DFT results

GGA-PBEsol gives ReNiSn (space group No. 215) an E_form of 0.45 eV per atom.
GGA-PBEsol gives Ti₄TaCrB₄ (space group No. 156) a DOS near E_F (about ±0.2 eV) of 0.763 states/eV per atom, a spin polarization around the Fermi energy of 10.89 % and a largest on-site spin moment of 1.074 μB.
r²SCAN predicts that NbMo₆ (space group No. 166) (+2.4% biaxial strain in the (0001) plane, other dimensions held) has a DOS near E_F (about ±0.2 eV) of 0.515 states/eV per atom, an E_strained − E_unstrained of 30.21 meV atom⁻¹ and an average in-plane stress (σ_xx + σ_yy)/2 (tensile > 0) of 12.39 GPa.
SevenNet-l3i5 (machine-learned potential) predicts that SrBr2 (space group P63/mmc) has a V/N of 31.0 A^3/atom. Experiment gives SrBr2 (P4/n) a volume of 32.22 Å³/atom (diffraction).